crystal  symmetry  functional  volume [Å³/atom]  experiment
BaCu2O2  I41/amd  r2SCAN+rVV10  16.2  volume 16.48 Å³/atom (diffraction)